- Ba2TiSnO6 (P4/mmm, no. 123): LDA calculated Eg (direct) 2.083 eV
- HgMg2O3 (Cm, no. 8): SevenNet-l3i5 (machine-learned potential) volume 14.1 Å3/atom
- TiSnSe4, sheet, under an in-plane biaxial strain of +0.75%: GGA-PBEsol calculated energy band gap 0.00 eV
- boron arsenide (P63/mmc, no. 194), -0.5% equibiaxial strain in (0001): rev-vdW-DF2 (remark: without LO-TO splitting) maximum zone-center phonon frequency (no LO-TO splitting) 828 cm^-1 [lab value: unstrained BAs (zinc blende, F-43m): highest zone-centre phonon 698 cm⁻¹ (single crystal, 294 K, Raman spectroscopy)]
- ScLuAl2O6 (I-42m, no. 121): GGA-PBE crystal density 6.274 g cm⁻³, mean NN distance 1.940 Å, lattice parameter a 5.183 Å, cell parameter along the c axis 7.289 Å, mean bond length between the Sc site and its 12 nearest neighbours 2.601 Å
- Cd2ZnS2Se (P3m1, no. 156), +1.5% equibiaxial strain in (0001): SevenNet-0 (machine-learned potential) elastic strain energy 2.824 meV/atom, mean biaxial stress (tension positive) 1.173 GPa
- orthorhombic-II hafnium oxide: HSE06@PBE calculated energy band gap 5.16 eV [lab value: HfO2 (monoclinic, P21/c): band gap 5.7 eV]
- BaTiO3 (Pm-3m), on the lattice of SrTiO3: GW (G0W0@PBE) calculated Eg (direct) 3.369 eV [lab value: unstrained BaTiO3 (Pm-3m): band gap 3.41 eV (thermal gap from high-temperature equilibrium conductivity (above 600 C), conductivity minimum vs PO2)]
- CoCuAl2 (Cmme, no. 67), +1.5% equibiaxial strain in (001): GGA-PBE (remark: doubtful) mean biaxial stress (tension positive) 4.877 GPa
- SiCO4 (Cc, no. 9): LAK (remark: doubtful) hole conductivity effective mass (directional harmonic mean) 3.711 mₑ
- Co2Ni2SiGe (Pm, no. 6): GGA-PBE ΔHf -0.34 eV per atom
- rock-salt indium antimonide: RPBE volume 29.8 Å3/atom [lab value: InSb (F-43m): volume 34.12 Å³/atom (diffraction)]